DFT results

Compound	Space group	System	experimental value	Theory	Volume [Å³ per atom]
NaRhH3	Pm-3m	-	-	r²SCAN	8.6
1T-TaS2	P-3m1	-	TaS2 (Fmm2): volume = 35.06 Å³/atom (diffraction)	r²SCAN	20.4
BaInSn2	P4/mmm	-	-	r²SCAN	30.8
CsSbTe	P21/m	-	-	r²SCAN+rVV10	45.2
IrNiLa2C4	Pmm2, no. 25	-	-	r²SCAN+rVV10	14.4
Tl2Te2Br	I4/mmm, no. 139	-	-	r²SCAN	35.0
AuSrSi	P-6m2, no. 187	-	-	r²SCAN	24.5
MnNaP	P4/nmm, no. 129	-	-	r²SCAN+rVV10	18.4
ZnGeP2S6	R3, no. 146	-	-	r²SCAN	22.1
ZrThY	I4mm, no. 107	-	-	r²SCAN	29.1
AlNiTh	P-62m, no. 189	-	-	r²SCAN	19.3
Pb2Pd2Ba	P4/nmm, no. 129	-	-	GGA-PBEsol	25.4
Mg7Hg4	Ibam	-	-	r²SCAN	21.6
In2Cu	Fm-3m, no. 225	-	-	GGA-PBEsol	20.4
Sr4SiAs4	I-42m, no. 121	treated as non-magnetic	-	r²SCAN+rVV10	28.5
PbS	P6_3/mmc, no. 194	-	PbS (Fm-3m): volume = 26.15 Å³/atom (diffraction)	r²SCAN	27.1